Simulation summary

Within DFT-PBE, K$_4$HgP$_2$ [R-3m] is found to have a volume per atom of 36.7 Å³ per atom. Experimentally, it has a volume of 35.78 Å³/atom (diffraction).
Within DFT-r2SCAN, CuInF$_4$ [Cmmm] is found to have a maximum site-projected spin moment of 0.149 μ_B.
Within DFT-PBE, InAlPSb [R3m] (+2% biaxial strain in the (0001) plane, other dimensions held) is found to have a theoretical energy gap of 0.00 eV.
Within DFT (LDA), HfTiO4 [I-4m2] (at 10 GPa) is found to have a volumetric change of -4.594 %.
SnMgGe$_2$N$_4$ [Cm] was studied in vdW-DF, where its orientationally averaged effective hole mass (harmonic average) equals 0.861 m0.
low quartz (SiO$_2$) was studied in DFT-PBE, where its formation energy equals -2.62 eV per atom. Experiment gives it a formation enthalpy of -910.9 kJ/mol (298 K, Kubaschewski thermochemical tables).
wurtzite AlSb (+1.6% biaxial strain in the (0001) plane) was studied in HSE06@PBE, where its theoretical energy gap equals 1.31 eV. Experimentally, unstrained AlSb (zincblende, F-43m) has a band gap of 1.58 eV (300 K).
Mg$_2$InAl$_3$O$_8$ [Cm] (-2.4% biaxial strain in the (100) plane) was studied in DFT-PBEsol, where its CBM effective mass equals 0.34 m0.
Within DFT-r2SCAN, SrMgS$_2$ [P4/mmm] (on the lattice of SrMgSe2) is found to have an orientationally averaged effective hole mass (harmonic average) of 0.535 m0.
SrCaHfIrO6 [I-4] was studied in PW91, where its magnetic moment equals 0.09 μB per atom.
Within DFT-PBEsol, Na4Au3 [Cmmm] (-0.5% biaxial strain in the (001) plane) is found to have an average DOS within approximately ±0.2 eV of the Fermi level of 0.255 states/eV per atom, a strain energy per atom of 0.309 meV atom⁻¹ and a mean in-plane stress σ$_∥$ (positive = tensile) of -0.447 GPa.
Within DFT-r2SCAN, IrP$_3$ [Im-3] (on the lattice of IrAs3) is found to have a mean nearest-neighbour (NN) spacing of 2.406 angstrom and a ⟨d⟩ from the P site to its 4 NNs of 2.464 angstrom.
RbNa$_2$V$_3$O$_9$ [P-1] was studied in DFT-r2SCAN, where its magnetic moment equals 0.00 μB per atom.
MgZnO2 [P-4m2] was studied in DFT-PBEsol, where its lowest optical-branch frequency at the BZ center (negative for an imaginary mode) equals 110.9 cm^-1.
Within DFT-PBEsol, Rh$_2$NiAgAl$_{12}$ [I4/mmm] (at 8 GPa) is found to have a volume per atom of 14.1 Å³ per atom.
TaWCo$_6$ [P-6m2] (-0.75% biaxial strain in the (0001) plane) was studied in DFT (LDA), where its volume per atom equals 11.0 Å³ per atom.